{"formula": "CaC2-type LuC2", "xc": "GGA-PBEsol", "remark": "without LO-TO splitting", "highest optical phonon frequency at Γ [cm^-1]": 1627}
{"formula": "tetragonal MnCoFe3Ni3", "sg": "P-4m2", "case": "in the unit cell of MnCoPt3Ni3", "xc": "GGA-PBE", "density of states within about 0.2 eV of the Fermi energy [states/eV per atom]": 1.154, "spin polarization near the Fermi level [%]": -66.69, "largest on-site spin moment [μB]": 3.442}
{"formula": "orthorhombic ordered In0.5Al0.5As", "sg": "Amm2", "case": "in the unit cell of InAlSb2", "xc": "r²SCAN", "density of states within about 0.2 eV of the Fermi energy [states/eV per atom]": 0.415, "⟨vF⟩ [10⁵ m/s]": 6.083}
{"formula": "VNBr", "sg": "P-3m1", "case": "on the lattice of TaNBr", "xc": "PBE+D3(BJ)", "average nearest-neighbour interatomic distance [Å]": 2.248, "average distance from the V site to the atoms in its nearest-neighbour shell [Å]": 2.177}
{"formula": "hexagonal ordered Si0.5Sn0.5", "sg": "P6_3mc", "xc": "LDA", "electron band mass [m0]": 0.12}
{"formula": "trigonal NbWTi2Se8", "sg": "P3m1", "case": "6 GPa", "xc": "GFN1-xTB (tight binding)", "cell volume per atom [Å³/atom]": 16.9}
{"formula": "Li4Ga4S3Se5", "sg": "P3m1", "xc": "LDA", "cell volume per atom [Å³/atom]": 20.2}
{"formula": "rhombohedral In7PAs5Sb", "sg": "R3m", "xc": "PET-OMAD-S (machine-learned potential)", "cell volume per atom [Å³/atom]": 28.7}
{"formula": "2H-GaSb", "case": "relaxed from Cmc2_1", "xc": "GGA-PBEsol", "total energy with respect to the Pm-3m structure [meV per atom]": -220.7}
{"formula": "hexagonal TaMo3S8", "sg": "P-6m2", "case": "+1.5% [0001] uniaxial strain", "xc": "r2SCAN+D3(BJ)", "mean transverse normal strain [%]": -0.039}
{"formula": "tetragonal ordered Sn0.5Ge0.5", "sg": "I-4m2", "xc": "LDA", "cell volume per atom [Å³/atom]": 22.0}
{"formula": "PbMgS2", "sg": "R-3m", "xc": "GGA-PBEsol", "volumetric mass density [g/cm^3]": 5.709, "average nearest-neighbour interatomic distance [Å]": 2.716, "cell parameter a [Å]": 3.898, "lattice parameter c [Å]": 19.60, "mean Mg-site bond distance (CN = 6) [Å]": 2.645}
{"formula": "hexagonal MoN", "sg": "P6_3/mmc", "xc": "r²SCAN", "cell volume per atom [Å³/atom]": 10.0, "experiment": "MoN (P63mc): volume 10.01 Å³/atom (diffraction)"}
{"formula": "rhombohedral ScInAl2O6", "sg": "R32", "case": "0% unlike-species pairs, R32 ordering", "xc": "GGA-PBEsol", "cell volume per atom [Å³/atom]": 10.3}
{"formula": "W3Ni2Al4", "sg": "C222", "case": "at 2.5 GPa", "xc": "GGA-PBE", "density of states within about 0.2 eV of the Fermi energy [states/eV per atom]": 0.727}
{"formula": "InGaSe2", "sg": "R3m", "xc": "PBEsol+D3(BJ)", "cell volume per atom [Å³/atom]": 25.0}
{"formula": "Ni4Ge3Si3", "sg": "P-6m2", "xc": "SevenNet-l3i5 (machine-learned potential)", "remark": "without LO-TO splitting", "highest optical phonon frequency at Γ [cm^-1]": 321}
{"formula": "tetragonal Sc2AlN3", "sg": "I4/mmm", "case": "+3% [110] uniaxial strain", "xc": "GGA-PBE", "remark": "without LO-TO splitting", "highest optical phonon frequency at Γ [cm^-1]": 707}
{"formula": "monoclinic SnGe5", "sg": "C2/m", "case": "(001)-plane biaxial strain: +1%, cell clamped out of plane", "xc": "LDA", "energy difference ΔE with respect to the unstrained lattice [meV per atom]": 2.319, "avg. in-plane stress (+ = tension) [GPa]": 1.522}
{"formula": "trigonal ZrSn2S6", "sg": "P-3m1", "xc": "PBE+rVV10L", "reciprocal of the direction-averaged inverse hole effective mass [m0]": 0.880}
{"formula": "CuPt-ordered GaP0.5As0.5", "xc": "r2SCAN+D3(BJ)", "lowest zone-center optical phonon frequency (negative if imaginary) [cm^-1]": 72.78}
{"formula": "tetragonal SrZnF4", "sg": "P4/mmm", "xc": "GGA-PBEsol", "volumetric mass density [g/cm^3]": 4.875, "average nearest-neighbour interatomic distance [Å]": 2.276, "cell parameter a [Å]": 3.766, "lattice parameter c [Å]": 5.500, "mean Zn-site bond distance (CN = 8) [Å]": 2.247}
{"formula": "orthorhombic Sr2OCl2", "sg": "Cmmm", "case": "in the unit cell of Ba2OCl2", "xc": "mBJ", "electron band mass [m0]": 1.05}
{"formula": "orthorhombic ordered SrZr0.5Hf0.5O3", "sg": "Amm2", "xc": "MACE-MPA-0 (machine-learned potential)", "cell volume per atom [Å³/atom]": 14.6}
{"formula": "rhombohedral CuGaS2", "sg": "R-3m", "xc": "GGA-PBEsol", "density of states within about 0.2 eV of the Fermi energy [states/eV per atom]": 0.378, "⟨vF⟩ [10⁵ m/s]": 4.344}
{"formula": "rhombohedral Na2V3Cl8", "sg": "R-3m", "xc": "SevenNet-0 (machine-learned potential)", "remark": "not the ground state", "bulk elastic modulus [GPa]": 22}
{"formula": "GeSb2Se2Te2", "case": "sheet, -2% in-plane uniaxial strain perpendicular to the shortest lattice vector", "xc": "HSE06@PBE", "theoretical direct gap Eg,dir [eV]": 1.029}
{"formula": "tetragonal Sc2InN3", "sg": "I4/mmm", "xc": "GGA-PBE", "formation enthalpy [eV atom⁻¹]": -1.19}
{"formula": "trigonal Co4Cu3Al7", "sg": "P3m1", "case": "+1.6% [11-20] uniaxial strain", "xc": "GGA-PBE", "cell volume per atom [Å³/atom]": 13.3}
{"formula": "hexagonal ordered Ge0.5Si0.5O2", "sg": "P6_3", "case": "+1.5% [0001] uniaxial strain", "xc": "GGA-PBEsol", "reciprocal of the direction-averaged inverse hole effective mass [m0]": 2.102, "energy difference ΔE with respect to the unstrained lattice [meV per atom]": 2.027, "tension-positive uniaxial stress [GPa]": 2.704}
{"formula": "zinc-blende MnN", "xc": "PET-OMat-S (machine-learned potential)", "formation enthalpy [eV atom⁻¹]": -0.40}
{"formula": "orthorhombic Re3B", "sg": "Cmcm", "xc": "GGA-PBE", "cell volume per atom [Å³/atom]": 12.5, "experiment": "volume 12.21 Å³/atom (diffraction)"}